At the PBE level, Fe3Co10Ni intermetallic (P3m1) shows a DOS within ~0.4 eV of EF of 1.173 states/eV per atom, a spin polarization near the Fermi level of -38.16 % and a maximum atom-resolved spin moment of 2.196 μB.

At the LDA level, GaBNAs (P-6m2) (+2% uniaxial strain along [11-20], other dimensions held) shows a lowest optical phonon frequency at Γ (imaginary shown as negative) of 33.71 1/cm.

According to PBEsol+D3(BJ), gallium monosulfide (R3m) (+3.6% [0001] uniaxial strain, lateral dimensions fixed) has a hole effective mass (harmonic mean over directions) of 0.411 m0, a strain energy Es of 3.651 meV/atom and a tension-positive uniaxial stress of 1.383 GPa.

At the LDA level, Na2Mg2CS (P4mm) shows a formation energy from the elements of -0.12 eV per atom.

At the rev-vdW-DF2 level, CoAgAl intermetallic (I4mm) (remark: doubtful) shows a DOS within ~0.2 eV of EF of 0.469 states/eV per atom.

At the PBEsol level, Li2CdSnS4 (Pmn21) (+3% biaxial strain in the (010) plane) shows a me* of 0.25 m0.

According to PBEsol, NbCo3 intermetallic (Pm-3m) (cell parameters taken from NbZn3) has a net spin moment of 0.45 Bohr magnetons per atom. In the lab, unstrained NbCo3 (C15, Fd-3m) shows a saturation moment per atom of 0.128 μB.

According to r²SCAN+D3(BJ), H2SeO4 (P212121) (+1% uniaxial strain along [010]) has an a-axis lattice constant of 4.565 angstrom, a lattice parameter b of 8.152 angstrom, a c-axis length of 8.201 angstrom, a theoretical density of 3.155 g cm⁻³, a mean NN distance of 1.261 angstrom and a shortest center-to-vertex distance in the O coordination polyhedron of 1.010 angstrom. Experiment gives H2SeO4 (P212121) a = 4.623, b = 8.181, c = 8.542 Å (diffraction, on the paper's own axes). Experiment gives unstrained H2SeO4 (P212121) a density of 2.95 g/cm³ (288 K, printed as specific gravity).

At the PBE level, In4GaP2Sb3 (R3m) (+0.8% axial strain in the [0001] direction) shows an a-axis lattice constant of 4.434 angstrom, a c-axis length of 54.89 angstrom, a theoretical density of 5.097 g cm⁻³, a mean NN distance of 2.659 angstrom, a shortest center-to-vertex distance in the Ga coordination polyhedron of 2.396 angstrom and a longest Ga–neighbour distance in the first coordination sphere of 2.396 angstrom.

According to SCAN, the indium aluminum gallium oxide InAlGa2O6 (Cm) has a calculated lowest direct bandgap of 2.674 eV.

At the PBE+D3(BJ) level, an ultrathin sheet of gallium(II) telluride (+3% in-plane uniaxial strain perpendicular to the shortest lattice vector, other dimensions fixed) shows a strain energy Es of 5.746 meV/atom and a 2D uniaxial stress σ (positive in tension) of 1.673 N/m.

At the MACE-MPA-0+D3(BJ) (machine-learned potential) level, BiSbCl3I3 (P3) shows a lowest optical phonon frequency at Γ (imaginary shown as negative) of 40.72 1/cm.

According to PBEsol, RuIr (P-6m2) (on the lattice of LiIr) (remark: doubtful) has a DOS within ~0.2 eV of EF of 0.913 states/eV per atom.

According to rev-vdW-DF2, Ge2BiGaTe5 (P3m1) has an atomic volume of 29.0 Å³/atom.

According to PBE+D3(BJ), ZrSSe (P3m1) (on the lattice of SnSSe) has a calculated lowest direct bandgap of 1.174 eV.

According to PBEsol, HfSi4C5 (I-4) has an elastic stiffness constant C13 of 151.5 GPa, an elastic stiffness constant C33 of 316.2 GPa, an elastic stiffness constant C44 of 132.8 GPa, a polycrystalline Poisson's ratio ν (Hill average) of 0.277, a longitudinal sound velocity vl (polycrystalline) of 8.156 km/s and a polycrystalline shear wave velocity of 4.528 km/s.

At the MACE-MPA-0 (machine-learned potential) level, the tantalum niobium selenide TaNbSe5 (I4mm) shows an atomic volume of 40.5 Å³/atom.

According to PBE, Al2MnNi (P4/mmm) has an atomic volume of 12.6 Å³/atom.

According to PBE, eta2-AlCu (C2/m) ((100) in-plane biaxial strain of +2.4%, no out-of-plane cell relaxation) has a DOS within ~0.2 eV of EF of 0.228 states/eV per atom and an avg. in-plane stress (+ = tension) of 5.596 GPa.

At the PW91 level, Sn6Ge5Si (Cm) shows a DOS within ~0.4 eV of EF of 0.096 states/eV per atom.

According to PBEsol, PbHg2ZnTe4 (Pmm2) (-0.5% biaxial strain in the (001) plane) has an a-axis lattice constant of 4.504 angstrom, a lattice parameter b of 9.675 angstrom, a c-axis length of 6.433 angstrom, a theoretical density of 7.015 g cm⁻³, a mean NN distance of 2.754 angstrom and a shortest center-to-vertex distance in the Hg coordination polyhedron of 2.804 angstrom.

At the r2SCAN level, the zirconium titanium niobium nitride ZrTiNbN3 (Imm2) (+1.6% (001) biaxial strain) shows a calculated electronic band gap of 0.00 eV.

At the PET-OMat-S (machine-learned potential) level, SiSn (R3m) shows an atomic volume of 28.0 Å³/atom.

At the PBE+U level, the rubidium manganese vanadium fluoride RbMnVF6 (Imma) shows a maximum atom-resolved spin moment of 4.670 μB.

According to r2SCAN, Ca3GeS (Imma) has an atomic volume of 28.4 Å³/atom.

According to PBE, D03 Fe3Ga (Fm-3m) has an atomic volume of 11.9 Å³/atom. Measurements on Fe3Ga (Pm-3m) find a volume of 12.45 Å³/atom (diffraction).

At the SevenNet-0 (machine-learned potential) level, an ultrathin sheet of bismuth trisulfide (+1.2% equibiaxial in-plane strain) shows a lowest optical phonon frequency at Γ (imaginary shown as negative) of 28.83 1/cm.

At the PET-MAD-S 1.6 (machine-learned potential) level, the ruthenium germanide RuGe2 (Cmce) (+2% (001) biaxial strain) shows an atomic volume of 16.2 Å³/atom.

According to PBEsol, the magnesium zinc oxide MgZnO2 (P4/mmm) has a calculated electronic band gap of 1.52 eV. Measurements on Mg0.5Zn0.5O (alloy) find a band gap of 4.5 eV (film).

According to PBE, the scandium indium gallium selenide Sc2InGaSe6 (P-3m1) (remark: without LO-TO splitting) has a top zone-centre optical mode of 307 1/cm.

At the Stillinger-Weber (force field) level, HgZnS2 (P3m1) shows an atomic volume of 22.3 Å³/atom.

At the revPBE level, VPd3Ni2SiGe2 (Pm) (+1.2% (001) biaxial strain) shows a net spin moment of 0.19 Bohr magnetons per atom.